Crystal	Symmetry	Case	Method	Atomic volume [Å3/atom]	expt.
trigonal Cu3Ni4Ge2	P-3m1	-	r²SCAN	11.4	-
hexagonal Sr3PdAl3Ge2	P-62m	-	LDA	21.7	-
sphalerite-type cadmium selenide	-	under biaxial strain of +2.4% in the (110) plane	PET-OMAD-S (machine-learned potential)	28.8	unstrained CdSe (P63mc): volume 28.05 Å³/atom (diffraction)
tetragonal FrCs4HBr4	I4/m	uniaxial strain ε = +3% along [100]	PBEsol	45.2	-
TaAs	I41md	-	optB88-vdW	17.7	-
cubic SnHfF6	Fm-3m	-	PBEsol	21.0	-
hexagonal Cr2AlB	P63/mmc	uniaxial strain ε = +0.8% along [11-20]	r²SCAN	11.3	-
monoclinic Mg3NCl2I	Pm	-	r2SCAN+rVV10	23.2	-
tetragonal ordered Al0.5Ga0.5P	P-4m2	superlattice with a 2 + 2 repeat	OFR2	20.2	-
Cu2GeS3	P31m	-	PET-MAD-S 1.6 (machine-learned potential)	18.5	-
tetragonal CoNiAg	I4mm	-	r²SCAN	13.0	-
orthorhombic InAl2As3	Imm2	-	PBEsol	24.5	-